Calculated properties

PbBeF6 in P21/m by r²SCAN => magnetic moment per atom 0.00 μ_B/atom
tin selenide Sn3Se5 in P-3m1, #164 by r2SCAN+rVV10 => enthalpy of formation -0.43 eV per atom
LiNd2OsO6 in P21/c, (011) surface by r²SCAN (remark: 4f levels left out) => ionization potential 3.64 eV
lanthanum chromium oxide La5Cr5O14 in C2, #5 by r2SCAN+U => density ρ 6.67 g cm⁻³, energy above the convex hull of competing phases 51 meV per atom
CsWN2 in Fd-3m by r²SCAN => PDOS of W d orbitals at EF 1.05 per eV per W atom
Zr3C in Cm, no spin by r²SCAN => enthalpy of formation -0.54 eV per atom
La-Pt-Au compound LaPtAu in P-62m, #189 by r²SCAN => density ρ 12.97 g cm⁻³, cohesion energy 5.27 eV per atom, electronic density of states at the Fermi level N(EF) 0.529 per eV per atom
zinc cobalt fluoride Zn2CoF6 in Pbcn, #60 by r2SCAN+U => average volume per atom 11.4 A^3/atom
Li2IrTeSe5 in P-1, #2 by HSE06 => average volume per atom 22.3 A^3/atom
calcium iron oxide CaFeO2 in P2_1/m, #11 by PBEsol+DMFT at 600 K, paramagnetic => largest single-axis instantaneous local moment from dynamical mean-field theory 3.88 Bohr magnetons, DMFT long-time local moment along one axis in the paramagnetic state, maximum over sites 3.86 Bohr magnetons, calculated energy gap of the paramagnetic state from dynamical mean-field theory 3.0 eV
Mg3Si4(BF4)6F16 in P-3 by HSE06 => calculated minimum direct band gap 10.38 eV
yttrium bismuth cobalt selenide YBiCo2Se5 in P2_1/m, #11 by r2SCAN+rVV10 => average volume per atom 25.9 A^3/atom
L12 Fe3Al in Pm-3m, #221 by revTPSS => enthalpy of formation -0.18 eV per atom [experiment: Fe3Al (Fm-3m): formation enthalpy -78 kJ/mol (assessed experimental data)]
YCuTeS in P3m1, #156 by AFQMC on cohesion (with the RPA's size correction) => auxiliary-field QMC cohesive energy E_coh 4.70 eV per atom, relative correlation contribution to the cohesive energy 37 %
silver platinum selenide Ag4PtSe3 in I4/m, #87 by r2SCAN+rVV10 => enthalpy of formation -0.01 eV per atom
EuYBiAuO6 in P-1, #2 by r²SCAN (remark: the magnetic order is undecided) => magnetic moment per atom 0.60 μ_B/atom